When Ba2HfZrSn4O14 [C2] is calculated with HSE06, the mean atomic volume is 16.3 Å^3/atom.

When CO2 [C2] is calculated with SevenNet-0 (machine-learned potential), the mean atomic volume is 9.5 Å^3/atom. As measured, CO2 (Pa-3) has a volume of 14.82 Å³/atom (150 K, diffraction).

We ran rev-vdW-DF2 on full-Heusler TiRu2Si and found that its mean atomic volume is 13.3 Å^3/atom.

When tetragonal Zr4SeS3 [#107] is calculated with MACE-MPA-0 (machine-learned potential), the mean atomic volume is 19.0 Å^3/atom.